Simulation summary

Task: estimate the PBEsol result for La2ZnHfO6 in R-3 (on the lattice of La2ZnPtO6).
Answer: static relative permittivity 57.2

Q: What does PBEsol give for Cl3Hg3N in No. 6?
A: The average volume per atom is 24.4 Å^3/atom.

Task: estimate the HSE06 result for LaNaPbSeTe2 in No. 63.
Answer: computed smallest valence-to-conduction band gap at the same k-point 1.986 eV

Task: estimate the HSE06 result for Li2Ba2ZrS5 in C2/m (-0.5% biaxial strain in the (001) plane).
Answer: computed E_gap 1.91 eV

Q: What does SevenNet-0 (machine-learned potential) give for SnTiW2 in No. 40?
A: The B0 is 231 GPa.

Task: estimate the r2SCAN+SOC result for LaPtZn in No. 129.
Answer: electronic density of states near the Fermi level (within about 0.2 eV) 0.631 states/eV per atom

Q: What does optPBE-vdW give for Cs3RbS2 in P-4m2?
A: The c13 is 9.55 GPa, the c33 is 26.96 GPa, the c44 is 4.25 GPa, the isotropic Poisson ratio (VRH) is 0.334, the polycrystalline P-wave velocity is 2.592 km s⁻¹ and the polycrystalline transverse sound velocity is 1.294 km s⁻¹.

Task: estimate the r2SCAN+D3(BJ) result for KY2BiO6 in R3 (at 8 GPa).
Answer: average volume per atom 14.4 Å^3/atom

Q: What does EAM (force field) give for CuFePd2 in No. 123?
A: The lowest zone-center optical phonon frequency (negative if imaginary) is 101.1 cm⁻¹.

Experimentally, unstrained SnS2 (P-3m1) has a highest zone-centre phonon of 339 cm⁻¹ (single crystal, room-temperature far-infrared reflectivity).
Q: What does PET-OMAD-S+D3(BJ) (machine-learned potential) give for 2H-SnS2 in P-3m1 (+0.75% shear strain between [0001] and [11-20]) (remark: doubtful: it relaxed to a cell whose proportions differ from the given one's by over 8%; without LO-TO splitting)?
A: The top zone-centre optical mode is 334 cm⁻¹.

Task: estimate the r2SCAN result for Cd4MgS2Se3 in No. 44 (+1.5% isotropic strain within the (001) plane).
Answer: largest Cd–ligand distance in the first coordination shell 2.653 Å and perpendicular strain ε⊥ along the (001) normal -2.294 %

In experiments on LaO4V (P21/c), the volume is 13.90 Å³/atom (293 K, diffraction).
Task: estimate the PET-OMat-S (machine-learned potential) result for tetragonal LaO4V in No. 141.
Answer: average volume per atom 15.6 Å^3/atom